trigonal MgLaNi2As2 [P-3m1]; PET-OMat-S (machine-learned potential); minimum optical phonon frequency ω_min at the Γ point (imaginary modes negative): 102.4 cm-1
Cs3AgGe4 [Pmmn]; MACE-MPA-0 (machine-learned potential); minimum optical phonon frequency ω_min at the Γ point (imaginary modes negative): 17.97 cm-1
Na2CrO4 [R-3], +0.5% biaxial strain in the (0001) plane; r2SCAN; minimum optical phonon frequency ω_min at the Γ point (imaginary modes negative): 43.55 cm-1; average electronic part of the relative permittivity: 2.546; direction-averaged n(0): 1.595; double refraction (ne − no): 0.003 [measured: unstrained Na2CrO4 (Cmcm): refractive index 1.765 (powder, at 589 nm, least principal value, grain immersion in white light)]
tetragonal Pd5Ag2Sb [I4/mmm]; PET-MAD-S 1.6 (machine-learned potential); minimum optical phonon frequency ω_min at the Γ point (imaginary modes negative): 89.18 cm-1
cubic HfTa [Pm-3m], biaxially strained by -2.25% in the (001) plane; HSEsol; minimum optical phonon frequency ω_min at the Γ point (imaginary modes negative): 131.5 cm-1
trigonal NbPt4Se8Te2 [P3m1]; rVV10; minimum optical phonon frequency ω_min at the Γ point (imaginary modes negative): 16.39 cm-1
hexagonal germanium carbide (GeC) [P6_3/mmc], -3.6% uniaxial deformation along [0001], cell otherwise fixed; LDA; minimum optical phonon frequency ω_min at the Γ point (imaginary modes negative): 28.88 cm-1
monoclinic Cd2Ti2SnO8 [C2/m]; PBEsol; minimum optical phonon frequency ω_min at the Γ point (imaginary modes negative): 55.46 cm-1; average electronic part of the relative permittivity: 5.135; direction-averaged n(0): 2.266
LuCu2GeP [I4mm]; PET-OMat-S (machine-learned potential); minimum optical phonon frequency ω_min at the Γ point (imaginary modes negative): -41.53 cm-1
tetragonal ZrMn2P2 [I4/mmm]; SevenNet-l3i5 (machine-learned potential) (remark: doubtful: it relaxed to a cell whose proportions differ from the given one's by over 8%); minimum optical phonon frequency ω_min at the Γ point (imaginary modes negative): 94.15 cm-1
orthorhombic AgCuCoSn [Pmmm], shear strain of +4.5% between the [010] and [100] directions; PET-OMAD-S (machine-learned potential); minimum optical phonon frequency ω_min at the Γ point (imaginary modes negative): 81.89 cm-1
triclinic C3H20Cl2N2O5Pt [P-1], external pressure of 2 GPa; MACE-MPA-0+D3(BJ) (machine-learned potential); minimum optical phonon frequency ω_min at the Γ point (imaginary modes negative): -91.43 cm-1
monoclinic ordered GaI0.5Br0.5 [C2/m]; PET-MAD-S 1.6+D3(BJ) (machine-learned potential); minimum optical phonon frequency ω_min at the Γ point (imaginary modes negative): 15.42 cm-1
orthorhombic V2Pd3Pt3 [Fmmm]; MACE-MPA-0 (machine-learned potential); minimum optical phonon frequency ω_min at the Γ point (imaginary modes negative): 39.30 cm-1
tetragonal NbCo3Al2 [P4/mmm]; r2SCAN; minimum optical phonon frequency ω_min at the Γ point (imaginary modes negative): 139.1 cm-1
In5PBi2Sb2 [I-4m2]; MACE-MPA-0 (machine-learned potential); minimum optical phonon frequency ω_min at the Γ point (imaginary modes negative): 24.03 cm-1
PdNi6Au3Sn2 [P-3m1]; SevenNet-0 (machine-learned potential); minimum optical phonon frequency ω_min at the Γ point (imaginary modes negative): 32.29 cm-1
PtAgCuAl5 [P3m1]; MACE-MPA-0 (machine-learned potential); minimum optical phonon frequency ω_min at the Γ point (imaginary modes negative): 46.65 cm-1
tetragonal Ba2HfTaO6 [P4/mmm]; PBEsol; minimum optical phonon frequency ω_min at the Γ point (imaginary modes negative): 85.84 cm-1
MgZnW2O8 [P2]; PBEsol; minimum optical phonon frequency ω_min at the Γ point (imaginary modes negative): 95.22 cm-1; average electronic part of the relative permittivity: 4.938; direction-averaged n(0): 2.222
hexagonal LuAu2 [P6/mmm], +2.4% axial strain in the [0001] direction; PBEsol; minimum optical phonon frequency ω_min at the Γ point (imaginary modes negative): 46.09 cm-1
tetragonal Rh2ZnPtBi8 [I4/mmm]; HSE06; minimum optical phonon frequency ω_min at the Γ point (imaginary modes negative): 49.28 cm-1
tetragonal Ag2CoAl3 [P4/mmm]; PBEsol; minimum optical phonon frequency ω_min at the Γ point (imaginary modes negative): 67.53 cm-1
tetragonal Nb4AlSn [I422]; MACE-MPA-0 (machine-learned potential); minimum optical phonon frequency ω_min at the Γ point (imaginary modes negative): 46.89 cm-1